DFT results

DFT-r2SCAN predicts that a (10-10) thin film of intermetallic Ca3Mg3In2Ga (slab thickness of about 14 Å, surface indexed in the ordered cell) (remark: doubtful) has a density of states within about 0.2 eV of the Fermi level of 0.537 states/eV per atom.
DFT-r2SCAN predicts that a palladium atom occupying a copper lattice site (Pd_Cu) in AgCu2PS4 (space group Pmn2_1, orthorhombic) (Pd doping level: 12.5%) has a lattice constant a of 7.612 Å, a lattice constant b of 6.282 Å, a lattice constant c of 6.236 Å and a change in volume per atom of 0.909 %.
optB88-vdW predicts that Sb substituting for In in delafossite AgInO2 (space group R-3m) (1 in 7) (remark: doubtful: it includes the strain energy of another functional's geometry) has a substitution energy of 1.31 eV.
DFT-r2SCAN predicts that BaAg2SiSe2Te2 (space group Fmm2) has a hole mass (harmonic mean over directions) of 0.414 m_e.
DFT-PBEsol predicts that RhAsTe (space group Pca2_1, orthorhombic) has a lowest optical phonon at the zone centre (negative if imaginary) of 102.0 cm⁻¹.
MACE-MPA-0 (machine-learned potential) gives intermetallic Ti3MoAl2 (space group P-3m1, trigonal) an energy of formation of -0.36 eV/atom.
DFT-PBEsol predicts that the (110) intermetallic Zr4AuAg surface (space group P4/mmm, tetragonal) (thickness t = 9.2 Å) has a surface energy of 1.87 J/m2.
DFT-PBEsol gives In substituting for Ge (site 5 of 5) in Sn5Ge5Si6 (space group P3m1) (1 in 15) a substitution energy of 0.23 eV.
DFT-HSE06 predicts that SrNiGe2 (space group Cmmm) has a density of states within about 0.2 eV of the Fermi level of 0.365 states/eV per atom.
LMBJ predicts that an iridium atom occupying a vanadium lattice site (Ir_V) in scheelite-type yttrium orthovanadate (space group I4_1/a, tetragonal) (Ir doping level: 25%) has a computed widest gap near the Fermi level of 1.256 eV and a computed gap between filled and empty levels of 1.256 eV. As measured, undoped YVO4 (zircon, I41/amd) has a band gap of 3.8 eV (single crystal, optical absorption and reflectance).
BLYP predicts that the (10-11) hcp aluminum surface (space group P6_3/mmc, hexagonal) (thickness t = 19.6 Å) has a computed band gap of 0.00 eV. Experiment gives bulk Al (phase not stated) a band gap of 0 eV (a metal, no gap).
DFT (LDA) gives a gold atom occupying a zinc lattice site (Au_Zn) in rubidium lithium zinc oxide (RbLiZnO2) (space group C2/m, monoclinic) (site fraction 1/6) (remark: doubtful: it includes the strain energy of another functional's geometry) a substitution energy of 4.00 eV.
rMS-RPBEl gives Co2GaGe2 (space group P-3m1) a density of states within about 0.2 eV of the Fermi level of 0.329 states/eV per atom.
DFT-r2SCAN predicts that the (110) intermetallic Fe2PtPdNi2 surface (space group P4/mmm, tetragonal) (thickness t = 5.6 Å) has a work function of 4.79 eV.
DFT-r2SCAN gives Sc substituting for Ge in half-Heusler TiPtGe (space group F-43m) (1 in 8) a net spin moment of the cell of 1 μB and a largest spin moment on one atom of 0.448 μB.
DFT-HSE06 predicts that a gallium atom occupying a tin lattice site (Ga_Sn) in Cu2HgSnSSe3 (space group Cm, monoclinic) (site fraction 1/4) has a substitution energy of -0.21 eV.
r2SCAN+D3(BJ) predicts that an arsenic atom occupying a selenium lattice site (As_Se) (site 3 of 7) in In2Ga6Se7S (space group P3m1, trigonal) (site fraction 1/21) has a lattice constant a of 3.809 Å, a lattice constant c of 32.11 Å, a mean distance from the doped site to its 3 nearest neighbours of 2.405 Å and a change in volume per atom of -0.669 %.
DFT-PBEsol gives the (100) surface of CaAl2Te4 (space group P4/nbm) (12.0 Å film) an ionization energy of 5.58 eV.
TM predicts that Hf3S3Se2Te (space group P3m1, trigonal) (remark: doubtful) has a density of states within about 0.4 eV of the Fermi level of 0.178 states/eV per atom.
DFT-r2SCAN predicts that a neutral missing carbon atom (Va_C) (site 1 of 6) in tantalum niobium vanadium carbide (Ta3NbV2C6) (space group P3m1, trigonal) (48 atoms per supercell) has a density of states within about 0.4 eV of the Fermi level of 0.394 states/eV per atom.
PBEsol+DMFT predicts that intermetallic TaNb7 (space group I4/mmm, tetragonal) has a largest lasting moment of a d shell in the paramagnet of 0.147 μB and a largest instantaneous moment of a d shell of 1.743 μB.
DFT-HSE06 predicts that the (110) surface plane of tungsten aluminum oxide (WAlO4) (space group C2/m, monoclinic) (thickness t = 9.7 Å) has a mean distance to the nearest neighbour of 1.852 Å, a distance between the film's outermost nuclei of 8.600 Å and a shortest distance between two atoms of 1.811 Å.
r2SCAN+D3(BJ) predicts that a sheet of HfZrSeTe3 (space group Cm) (2 layers) has a mean distance to the nearest neighbour of 2.776 Å, a height between the outermost atoms of 10.28 Å and a mean spacing of the layers of 6.688 Å.
DFT-HSE06 gives intermetallic IrFe4Ru4 (space group I4/mmm, tetragonal) a computed band gap of 0.00 eV.